Computed values

A germanium dopant on a phosphorus site (Ge_P) in cubic GaP (25% Ge doping) was studied in PBE+D3(BJ), where its computed widest gap near the Fermi level equals 0.768 eV and its computed gap between filled and empty levels equals 0.000 eV. Measurements on undoped GaP (F-43m) find a band gap of 2.26 eV (300 K).
Within revPBE, the (110) surface of Mo [Im-3m] (4.4 Å film) (remark: doubtful: it includes the strain energy of another functional's geometry) is found to have a surface energy of 2.62 J/m². As measured, Mo (Im-3m) has a mean surface energy of 2.6 J/m².
Within PET-OMat-S (machine-learned potential), the (10-10) surface of ScInN2 [R-3m] (4.7 Å film) is found to have a surface energy of 2.12 J/m².
Within r²SCAN, a tin dopant on a titanium site (Sn_Ti) in hexagonal ordered Hf0.5Ti0.5N [P-6m2, #187] (site fraction 1/9) is found to have a density of states within about 0.4 eV of the Fermi level of 0.316 states/eV per atom.
Within PBEsol, rock-salt AlAs (001) (13.1 Å thick layer) is found to have a density of states within about 0.2 eV of the Fermi level of 0.406 states/eV per atom.
Within PBEsol, Ag substituting for Pt (site 3 of 3) in Pt8In2As [P4/mmm] (12.5% Ag) is found to have a density of states within about 0.4 eV of the Fermi level of 0.289 states/eV per atom.
The (11-20) surface of Ga2Al3PSb4 [R3m] (6.4 Å film) was studied in r²SCAN, where its ionization potential equals 5.15 eV.
Within HSE06, TiBr2Cl2 [C2] (remark: doubtful: it includes the strain energy of another functional's geometry) is found to have an energy of mixing from TiCl4 and TiBr4 in the C2/c structure of 1.497 meV/atom.